Computed values

When VO (vanadium oxide) in P63/mmc, #194 is calculated with DFT-r2SCAN, the volume is 9.7 Å³ per atom. When VO (Fm-3m) is measured, the volume is 8.74 Å³/atom (diffraction).

When WFe2 in P63/mmc is calculated with DFT-r2SCAN, the magnetic moment is 1.73 μ_B/atom.

We ran DFT-r2SCAN on MgS2O7 in P212121, #19 and found that its formation enthalpy is -1.77 eV/atom.

We ran r²SCAN fit to orders, mean field on Li4CaZnFe4O10 in P1 (transition: Curie) and found that its TC^MFA (total-energy mapping) is 1171 K.

When NaCo2O4 (sodium cobalt oxide) in Pmma, #51 is calculated with r²SCAN+U, the magnetic moment is 0.00 μ_B/atom.

We ran DFT-HSE06 on BiTaO4 in P21212 and found that its magnetic moment is 0.00 μ_B/atom.

We ran r²SCAN with spin-orbit coupling in second variation on K3Mn2F7 (potassium manganese fluoride) in I4/mmm, #139 and found that its μ_orb of the most magnetic atom (r2SCAN) is 0.000 μB.

When Rb2CuFeCl6 (rubidium copper iron chloride) in P-3m1, #164 is calculated with r²SCAN+rVV10, the theoretical density is 3.43 g/cm3, the ΔE vs. competing phases is -13 meV/atom and the cohesive energy Ec is 3.43 eV/atom.